Task: estimate the BEEF-vdW result for K₂CaTiS₄ in P2/m, No. 10.
Answer: lowest zone-centre optic mode frequency (negative when imaginary) -168.2 1/cm

Q: What does HSE give for MnBiSbO₆ in P312, No. 149 (remark: doubtful)?
A: The computed electronic band gap is 1.37 eV.

Q: What does GGA-PBEsol give for Ba₃CdO₄ in Cmmm, No. 65?
A: The formation energy per atom is -2.14 eV atom⁻¹.

Task: estimate the MS1 result for MgZrSe₂ in P6₃/mmc, No. 194.
Answer: cell volume per atom 20.3 Å^3/atom

Task: estimate the HSE result for Sc₆Tl₂InS₃ in C2/m, No. 12.
Answer: density of electronic states g(E) within roughly 0.4 eV on either side of the Fermi level 0.378 states/eV per atom

Task: estimate the rVV10 result for VTi₂Se₆ in R3̄, No. 148.
Answer: incompressibility 41 GPa

Task: estimate the MACE-MPA-0 (machine-learned potential) result for rocksalt titanium(III) nitride (-2.4% equibiaxial strain in (111)).
Answer: elastic strain energy 16.36 meV/atom and average in-plane stress (σ_xx + σ_yy)/2 (tensile > 0) -11.90 GPa

Q: What does optB88-vdW give for HfTaIr₄Zn₂ in P4/mmm, No. 123?
A: The density of electronic states g(E) within roughly 0.2 eV on either side of the Fermi level is 0.268 states/eV per atom.

Task: estimate the LDA result for antifluorite dicalcium germanide (+1.5% (001) biaxial strain, out-of-plane dimension fixed).
Answer: computed electronic band gap 0.54 eV

Q: What does LDA give for LiAuH₂ in R3̄m, No. 166 (-2% uniaxial deformation along [112̄0])?
A: The computed electronic band gap is 0.00 eV.

Task: estimate the GGA-PBEsol result for Mo₃Au₂ in I4/mmm, No. 139.
Answer: computed electronic band gap 0.00 eV

Task: estimate the GGA-PBEsol result for Ba₂BeN₂ in I4/mmm, No. 139.
Answer: lowest zone-centre optic mode frequency (negative when imaginary) 66.44 1/cm

Task: estimate the GGA-PBEsol result for Ca2BiSbO6 in R-3.
Answer: computed smallest valence-to-conduction band gap at the same k-point 2.911 eV

Q: What does GGA-PBEsol give for TlGa3Al2P6 in P3m1?
A: The incompressibility is 79 GPa.

Q: What does MACE-MPA-0 (machine-learned potential) give for MnAu₂Ga in Fm3̄m, No. 225?
A: The formation energy per atom is -0.13 eV atom⁻¹.

Task: estimate the HSE result for MgBePb₂P₄ in I4̄, No. 82.
Answer: computed smallest valence-to-conduction band gap at the same k-point 0.919 eV and harmonic average of the effective mass of holes over crystal directions 0.202 m0

Q: What does PET-OMAD-S (machine-learned potential) give for B2 PdAl in Pm-3m?
A: The formation energy per atom is -0.89 eV atom⁻¹.
Experimentally, PdAl (phase not stated) has a formation enthalpy of -185 kJ/mol.

Task: estimate the optB88-vdW result for Sc₂Ni₅RhB₄ in Cmmm, No. 65 (remark: doubtful: the cell and its end members may not have kept one structure).
Answer: ScRh₃B₂–ScNi₃B₂ mixing energy (P6/mmm endmembers as reference) -5.753 meV/atom

Q: What does GAM give for In₄Ga₃Sb₃As₄ in R3m, No. 160?
A: The cell volume per atom is 31.4 Å^3/atom.

Q: What does GGA-PBEsol give for In₄NPSb₂ in I4̄, No. 82?
A: The C44 is 35.68 GPa, the maximum phonon frequency at Γ (simulation cell) is 468.5 1/cm, the polycrystalline Poisson's ratio ν (Hill average) is 0.317, the hardness (Vickers, empirical estimate) is 3.943 GPa, the isotropic aggregate V_P is 4.056 km s⁻¹ and the transverse wave speed c_T in a polycrystalline solid is 2.099 km s⁻¹.

Q: What does HSE give for Ni₈N in Fm3̄m, No. 225?
A: The net spin moment is 0.60 μB/atom.

Task: estimate the SevenNet-0 (machine-learned potential) result for TiWSi₂ in Pmn2₁, No. 31.
Answer: incompressibility 180 GPa

Task: estimate the rVV10 result for Ti₃Mo₃Sb₂ in R32, No. 155.
Answer: formation energy per atom -0.22 eV atom⁻¹

Task: estimate the HSE result for Ca₂RhSi in Amm2, No. 38.
Answer: computed electronic band gap 0.00 eV

Q: What does r2SCAN+SOC give for BeHgGe2As4 in I-42m (remark: doubtful: it includes the strain energy of another functional's geometry)?
A: The formation energy per atom is -0.10 eV atom⁻¹.

Q: What does HSE give for BaAg₂Si₂ in I4/mmm, No. 139 (-2% equibiaxial strain in (110)) (remark: without LO-TO splitting)?
A: The highest phonon wavenumber at q = 0 (without LO–TO splitting) is 393 1/cm.

Task: estimate the GGA-PBEsol result for Hg₂SiTe₄ in I4̄2m, No. 121.
Answer: C13 22.09 GPa, C33 33.11 GPa, C44 19.66 GPa, polycrystalline Poisson's ratio ν (Hill average) 0.289, isotropic aggregate V_P 2.516 km s⁻¹ and transverse wave speed c_T in a polycrystalline solid 1.371 km s⁻¹

Task: estimate the LDA result for CoNi₅ in Cmmm, No. 65 (remark: doubtful: it includes the strain energy of another functional's geometry).
Answer: formation energy per atom 0.02 eV atom⁻¹

Q: What does MACE-MPA-0 (machine-learned potential) give for CuO in F-43m (+2.4% uniaxial strain along [110]) (remark: without LO-TO splitting)?
A: The highest phonon wavenumber at q = 0 (without LO–TO splitting) is 308 1/cm.
Measurements on unstrained CuO (monoclinic tenorite, C2/c) find a highest zone-centre phonon of 633.5 cm⁻¹ (powder, in situ Raman).

Q: What does r²SCAN give for La2YScO6 in P1?
A: The lowest zone-centre optic mode frequency (negative when imaginary) is 81.28 1/cm, the mean electronic dielectric constant ε_∞ is 4.041 and the polarization-averaged long-wavelength refractive index is 2.010.

Task: estimate the r²SCAN result for BaBi₂Al₂O₇ in R32, No. 155 (+1.5% (0001) biaxial strain, out-of-plane dimension fixed).
Answer: lowest zone-centre optic mode frequency (negative when imaginary) 34.28 1/cm

Q: What does r²SCAN give for CaCu₂GaSi in I4mm, No. 107?
A: The ρ × λ parallel to the c axis is 9.526 10⁻¹⁶ Ω m².